AgBrCl4 (#15) was studied in GGA-PBE, where its ρ_calc equals 2.93 g/cm³, its energy relative to the most stable decomposition products equals 58 meV/atom and its cohesive energy per atom equals 1.77 eV per atom. Within GGA-PBE, double perovskite La2FeCrO6 (#148) is found to have a ρ_calc of 6.62 g/cm³, an energy relative to the most stable decomposition products of 8 meV/atom and a cohesive energy per atom of 6.20 eV per atom. MgMn2O4 (I41/amd) was studied in r2SCAN+U, where its ρ_calc equals 4.30 g/cm³. Li3Sb (#225) was studied in r2SCAN+rVV10, where its ρ_calc equals 3.41 g/cm³, its energy relative to the most stable decomposition products equals -76 meV/atom and its cohesive energy per atom equals 2.64 eV per atom. In experiments on Li3Sb (Fm-3m), the density is 3.29 g/cm³ (β). α-NaVO3 was studied in r²SCAN, where its theoretical direct band gap equals 3.65 eV. In the lab, it shows a band gap of 3.1 eV (powder, 295 K, diffuse reflectance). Y(SeH)Se (#11) was studied in the RPA on the volume (on PBEsol's orbitals), where its volume in the random-phase approximation equals 21.46 Å3/atom. Na5RhO4 (#12) was studied in r²SCAN, where its theoretical direct band gap equals 0.46 eV. Within HSE06+D3, RbBiTh2S6 (#12) is found to have a net magnetization of 0.00 Bohr magnetons per atom. Within GGA-PBE, HoTa3WC5 (#160) (no spin) is found to have a heat of formation of -0.40 eV per atom. Within r2SCAN+rVV10, RbGe3AsS5 (#9) is found to have a mean atomic volume of 24.8 Å3/atom. Within r²SCAN, Ta5O7 (#119) is found to have a mean atomic volume of 12.1 Å3/atom. CaZn2P2 (#164) was studied in HSEsol, where its heat of formation equals -0.81 eV per atom.